TiNb3Co4Ge4 (space group P-43m); r2SCAN; volume 15.1 Å³ per atom
Cs20Li2Cu8TiNb8MoTe40 (space group C2); r2SCAN; volume 40.9 Å³ per atom
Cl$_{36}$MnNa$_{18}$V$_5$ (space group P2); HSE06; volume 26.4 Å³ per atom
LiSb(BO3)2 (space group R-3); HSE06; volume 9.7 Å³ per atom
δ-O$_7$Si$_2$Y$_2$ (space group Pnma); HSE06; volume 12.8 Å³ per atom [measured: O7Si2Y2 (C2/m): volume 12.91 Å³/atom (100 K, diffraction)]
Be$_2$MgTe$_5$Zn$_2$ (space group I$\bar{4}$m2); SCAN; volume 26.8 Å³ per atom
Ca$_5$Ge$_2$Pt$_2$ (space group Cmce); r2SCAN; volume 24.8 Å³ per atom
Li6Zn6V5SbO24 (space group P1); PBEsol; volume 13.2 Å³ per atom
LaMoO$_5$ (space group P$\bar{1}$); r²SCAN+U; volume 14.0 Å³ per atom
β-CdO$_4$U; r2SCAN; volume 14.2 Å³ per atom [measured: volume 14.09 Å³/atom (diffraction)]
AlCuO$_2$ (space group P4$_1$2$_1$2); r2SCAN; volume 11.8 Å³ per atom [measured: AlCuO2 (R-3m): volume 10.04 Å³/atom (diffraction)]
La$_8$Sc$_8$SbAsSe$_{12}$S$_8$Br$_2$ (space group P1, #1); r2SCAN; volume 25.3 Å³ per atom
GeN$_6$SiTi$_3$ (space group P2$_1$/m); r2SCAN; volume 10.4 Å³ per atom
HfScSn (space group P4/nmm); r2SCAN; volume 23.3 Å³ per atom
Cr$_4$Gd$_4$O$_{20}$Si (space group C2/m); r2SCAN; volume 13.8 Å³ per atom
RuTm$_3$ (space group Pnma); r2SCAN; volume 24.8 Å³ per atom
CaCl$_4$Cs$_2$ (space group I4/mmm); HSEsol; volume 34.6 Å³ per atom
Ag$_3$Te$_4$V (space group P$\bar{4}$3m); r2SCAN; volume 32.9 Å³ per atom
O$_{24}$Ti$_7$Zr$_5$ (space group Pc); r2SCAN; volume 10.7 Å³ per atom
AlCMo$_2$ (space group P$\bar{6}$m2); r2SCAN; volume 13.1 Å³ per atom
Al$_6$N$_{15}$Zr$_{20}$ (space group Amm2); PBEsol; volume 13.8 Å³ per atom
AlPSZn (space group Pmc2$_1$); r2SCAN; volume 20.1 Å³ per atom
Ca$_2$O$_7$SrTi$_2$ (space group Cmc2$_1$); r2SCAN; volume 12.2 Å³ per atom
Ba$_3$BiO$_5$ (space group P4/m); r²SCAN+rVV10; volume 19.1 Å³ per atom